{"formula": "bunsenite (NiO)", "xc": "r²SCAN+U", "11 component of the elastic stiffness tensor in Voigt notation [GPa]": 395, "12 component of the elastic stiffness tensor in Voigt notation [GPa]": 122, "44 component of the elastic stiffness tensor in Voigt notation [GPa]": 92.1, "experiment": "C11 334 GPa (read from graph), C12 125 GPa (NaCl-type, 296 K), C44 105 GPa (NaCl-type, 296 K)"}
{"formula": "hafnium zirconium iron arsenide (HfZr2Fe4As4)", "sg": "No. 6", "xc": "r2SCAN", "net magnetic moment μ [μB per atom]": 0.00}
{"formula": "GaAl2 intermetallic", "sg": "No. 62", "xc": "r2SCAN", "absorption cross section per particle volume (C_abs/V) for a small sphere immersed in water, 400 to 700 nm [μm²/μm³]": 2.1, "absorption cross section per particle volume (C_abs/V) for a small sphere immersed in water, 700 to 1350 nm [μm²/μm³]": 0.77}
{"formula": "Ba4Pt2Ga3 intermetallic", "sg": "No. 12", "xc": "r2SCAN", "Ba 5d projected DOS at the Fermi level (states/eV per Ba atom)": 0.62, "Pt 5d projected DOS at the Fermi level (states/eV per Pt atom)": 0.22, "Ga 4s projected DOS at the Fermi level (states/eV per Ga atom)": 0.031, "Ga 4p projected DOS at the Fermi level (states/eV per Ga atom)": 0.46}
{"formula": "Ru2Ga13 intermetallic", "sg": "No. 2", "xc": "r2SCAN", "Bader partial charge averaged over Ru sites [e]": -0.78, "Bader partial charge averaged over Ga sites [e]": 0.12}
{"formula": "TaCu4Zn5 intermetallic", "sg": "No. 123", "xc": "r2SCAN", "11 component of the elastic stiffness tensor in Voigt notation [GPa]": 199, "12 component of the elastic stiffness tensor in Voigt notation [GPa]": 115, "13 component of the elastic stiffness tensor in Voigt notation [GPa]": 126, "33 component of the elastic stiffness tensor in Voigt notation [GPa]": 165, "44 component of the elastic stiffness tensor in Voigt notation [GPa]": 108, "66 component of the elastic stiffness tensor in Voigt notation [GPa]": 75.0}
{"formula": "zirconium gold carbide (Zr3AuC2)", "sg": "No. 194", "xc": "r2SCAN", "imaginary part of the dielectric constant due to interband transitions at 0.5 eV": 45, "imaginary part of the dielectric constant due to interband transitions at 0.75 eV": 35, "imaginary part of the dielectric constant due to interband transitions at 1 eV": 27, "imaginary part of the dielectric constant due to interband transitions at 1.25 eV": 22, "imaginary part of the dielectric constant due to interband transitions at 1.5 eV": 25, "imaginary part of the dielectric constant due to interband transitions at 2 eV": 15}
{"formula": "titanium molybdenum boride (Ti3Mo3B4)", "sg": "No. 38", "xc": "r2SCAN", "remark": "metallic, and in good metals electrons carry most of the heat", "K/μ": 1.31, "longitudinal acoustic velocity [km/s]": 8.56, "vt [km/s]": 5.27, "average sound speed v_avg [km/s]": 5.81, "TD [K]": 771, "minimal lattice thermal conductivity (k_min) [W/(m·K)]": 2.1}
{"formula": "FrGaH4", "sg": "P42/nmc", "xc": "r2SCAN", "electron effective mass in the ab plane [m_0]": 0.44, "c-axis electron effective mass [m_0]": 0.60}
{"formula": "α-B", "sg": "R-3m", "xc": "HSE06", "theoretical band gap [eV]": 2.10, "experiment": "B (β-rhombohedral, R-3m): band gap 1.56 eV (intrinsic, approximate)"}
{"formula": "LiAgAl intermetallic", "sg": "No. 156", "xc": "r2SCAN", "ρλ product along the least favorable axis [×10⁻¹⁶ Ω m²]": 20.1}
{"formula": "RbH3Te", "sg": "No. 58", "xc": "r2SCAN", "electron effective mass along a [m_0]": 0.11, "c-axis electron effective mass [m_0]": 1.3}
{"formula": "Zr3Ti2Zn3 intermetallic", "sg": "No. 71", "xc": "r2SCAN", "shear elastic modulus [GPa]": 44.7, "Young modulus [GPa]": 118, "ν": 0.32, "crystallographic density Dx [g cm⁻³]": 6.43, "bulk modulus B [GPa]": 111, "Ranganathan–Ostoja-Starzewski anisotropy index": 2.0}
{"formula": "titanium nickel antimonide (Ti4Ni15Sb)", "sg": "No. 123", "xc": "r2SCAN", "imaginary part of the dielectric constant due to interband transitions at 0.5 eV": 29, "imaginary part of the dielectric constant due to interband transitions at 0.75 eV": 43, "imaginary part of the dielectric constant due to interband transitions at 1 eV": 34, "imaginary part of the dielectric constant due to interband transitions at 1.25 eV": 49, "imaginary part of the dielectric constant due to interband transitions at 1.5 eV": 53, "imaginary part of the dielectric constant due to interband transitions at 2 eV": 40}
{"formula": "W3MoTe2Se6", "sg": "P3m1", "xc": "r²SCAN+rVV10 shifted to the HSE06 gap", "ordinary index no at 589 nm (E ⊥ c)": 4.56, "refractive index at 589 nm for light polarized along c": 3.52}
{"formula": "barium manganese titanium oxide (Ba3MnTi2O9)", "sg": "No. 164", "xc": "r²SCAN+U", "net magnetic moment μ [μB per atom]": 0.00}
{"formula": "Cs2Sr(N3)4", "sg": "No. 63", "xc": "r2SCAN", "mean atomic volume [Å³/atom]": 18.2, "experiment": "volume 18.13 Å³/atom (diffraction)"}
{"formula": "W2Fe3Pt4 intermetallic", "sg": "No. 12", "xc": "r2SCAN", "m(W) [μ_B]": -0.60}
{"formula": "SrPt3 intermetallic", "sg": "No. 166", "xc": "r2SCAN", "real part of the dielectric constant at a wavelength of 633 nm": -8.5, "ε″(633 nm)": 23}
{"formula": "SrIn3Bi3 intermetallic", "sg": "No. 11", "xc": "r²SCAN+rVV10", "ΔEf [eV atom⁻¹]": -0.25}
{"formula": "ZnSe2O5", "sg": "No. 15", "xc": "r2SCAN", "mean Zn Bader volume [Å^3]": 9.0, "mean Se Bader volume [Å^3]": 14.5, "mean O Bader volume [Å^3]": 13.9}
{"formula": "cesium gallium hydride (CsGaH3)", "sg": "No. 2", "xc": "r2SCAN", "E_hull [meV/atom]": 3, "cohesive energy of the solid [eV atom⁻¹]": 2.40, "crystallographic density Dx [g cm⁻³]": 3.44}
{"formula": "GeSeF", "sg": "No. 12", "xc": "r²SCAN+rVV10 shifted to the HSE06 gap", "index of refraction at 589 nm for light polarized 43° from the c-axis": 1.86, "RI at 589 nm (vibration direction 26° from a)": 2.44, "refractive index n along [010] at λ = 589 nm": 2.58}
{"formula": "yttrium hafnium boride (YHf2B6)", "sg": "No. 191", "xc": "r2SCAN", "imaginary part of the dielectric constant due to interband transitions at 0.5 eV": 5.2, "imaginary part of the dielectric constant due to interband transitions at 0.75 eV": 8.1, "imaginary part of the dielectric constant due to interband transitions at 1 eV": 5.5, "imaginary part of the dielectric constant due to interband transitions at 1.25 eV": 6.9, "imaginary part of the dielectric constant due to interband transitions at 1.5 eV": 9.6, "imaginary part of the dielectric constant due to interband transitions at 2 eV": 13}